{"compound": "Sc5Se6", "space_group": "C2/m", "method": "r2SCAN+rVV10", "density [g/cm³]": 4.90, "energy above competing phases [meV/atom]": -25, "cohesive energy [eV/atom]": 5.34, "states at Fermi level [per eV per atom]": 0.47}
{"compound": "magnesite (MgCO3)", "method": "r2SCAN+U", "formation energy [eV/atom]": -2.30, "experiment": "formation enthalpy -1112 kJ/mol (298.15 K, aqueous solubility measurements)"}